Computed values

When AlCuMg<sub>2</sub>Te<sub>4</sub> (Pc) is calculated with r2SCAN+rVV10, the B<sub>0</sub> is 47 GPa. We ran r2SCAN meta-GGA on HfPd2Pt6 (P63/mcm) and found that its B<sub>0</sub> is 240 GPa. When Hf2TiO6 (P42/mnm) is calculated with r2SCAN meta-GGA, the B<sub>0</sub> is 229 GPa. We ran r2SCAN meta-GGA on C<sub>5</sub>Ta<sub>8</sub> (P6<sub>3</sub>mc) and found that its B<sub>0</sub> is 274 GPa. We ran r2SCAN meta-GGA on In2WN4 (R-3) and found that its B<sub>0</sub> is 129 GPa. We ran r2SCAN meta-GGA on Ir<sub>2</sub>Ru<sub>3</sub>V (P-62m) and found that its B<sub>0</sub> is 332 GPa. When Ni<sub>2</sub>Se<sub>2</sub>Sn (I4/mmm) is calculated with r2SCAN+rVV10, the B<sub>0</sub> is 66 GPa. When La7RhTi7NbSb8O48 (P3) is calculated with r2SCAN meta-GGA, the B<sub>0</sub> is 104 GPa. When Ir<sub>2</sub>O<sub>7</sub>Sr<sub>3</sub> (P2/c) is calculated with r2SCAN meta-GGA, the B<sub>0</sub> is 153 GPa. As measured, Ir2O7Sr3 (I4/mmm) has a bulk modulus of 157 GPa (298 K, synchrotron powder XRD in diamond anvil cell). We ran r2SCAN meta-GGA on ClCu<sub>2</sub>HLa<sub>4</sub>PdSi<sub>3</sub> (R3m) and found that its B<sub>0</sub> is 69 GPa. When AsCa<sub>3</sub>NaSe<sub>3</sub>Zn (P4/nmm) is calculated with r2SCAN+rVV10, the B<sub>0</sub> is 50 GPa. When AlLiO<sub>6</sub>TeZn (Pna2<sub>1</sub>) is calculated with r2SCAN meta-GGA, the B<sub>0</sub> is 135 GPa. We ran r2SCAN+rVV10 on Hg3Cd4Se4S3 (I-4m2) and found that its B<sub>0</sub> is 57 GPa. When Al<sub>2</sub>Ga<sub>6</sub>N<sub>10</sub>NaTa (R3m) is calculated with r2SCAN meta-GGA, the B<sub>0</sub> is 167 GPa. We ran r2SCAN+rVV10 on Bi<sub>7</sub>Mg<sub>8</sub> (P-3m1) and found that its B<sub>0</sub> is 42 GPa. We ran r2SCAN meta-GGA on Li<sub>4</sub>N<sub>3</sub>Ta (Ibca) and found that its B<sub>0</sub> is 90 GPa. When vanadium dioxyfluoride (VO<sub>2</sub>F) (Pcca) is calculated with r2SCAN+rVV10, the B<sub>0</sub> is 60 GPa. When N<sub>12</sub>Na<sub>2</sub>Ti<sub>9</sub> (C2/m) is calculated with r2SCAN meta-GGA, the B<sub>0</sub> is 153 GPa. We ran r2SCAN+rVV10 on Hg<sub>2</sub>Tl<sub>7</sub> (P-3m1) and found that its B<sub>0</sub> is 36 GPa. When manganese uranate (MnUO<sub>4</sub>) (Cmmm) is calculated with r2SCAN meta-GGA, the B<sub>0</sub> is 139 GPa. We ran r2SCAN+rVV10 on In4Se3S3 (P3m1) and found that its B<sub>0</sub> is 37 GPa. We ran DFT (PBEsol) on AlPt<sub>2</sub>Sc (Fm-3m) and found that its B<sub>0</sub> is 172 GPa. When NbS<sub>6</sub>Ta<sub>3</sub> (P6<sub>3</sub>22) is calculated with r2SCAN+rVV10, the B<sub>0</sub> is 113 GPa. We ran r2SCAN meta-GGA on chrome carbide (Cr<sub>3</sub>C<sub>2</sub>) (Pnma) and found that its B<sub>0</sub> is 233 GPa. Measurements on it find a bulk modulus of 319 GPa (polycrystal, ultrasonic interferometry). When BeCa<sub>2</sub>P<sub>4</sub>Zn<sub>3</sub> (C2/m) is calculated with r2SCAN meta-GGA, the B<sub>0</sub> is 77 GPa. When O<sub>8</sub>Ti<sub>3</sub>Zn<sub>2</sub> (P-1) is calculated with r2SCAN meta-GGA, the B<sub>0</sub> is 198 GPa. We ran r2SCAN meta-GGA on Cr3Si-type NiV<sub>3</sub> and found that its B<sub>0</sub> is 202 GPa. When Co<sub>2</sub>FePd<sub>3</sub> (P4/mmm) is calculated with r2SCAN meta-GGA, the B<sub>0</sub> is 187 GPa. We ran r2SCAN+U on iron(II) oxide (FeO) (I-4m2) and found that its B<sub>0</sub> is 113 GPa. In experiments on FeO (wüstite, Fm-3m), the bulk modulus is 153 GPa (298 K, isothermal, K' fixed at 4). When Ba<sub>2</sub>GaLiO<sub>4</sub> (P3<sub>2</sub>21) is calculated with r2SCAN meta-GGA, the B<sub>0</sub> is 77 GPa. When CrF<sub>6</sub>Si (P-1) is calculated with r2SCAN+U+rVV10, the B<sub>0</sub> is 39 GPa. When YMg2Ni (Cmcm) is calculated with r2SCAN meta-GGA, the B<sub>0</sub> is 54 GPa.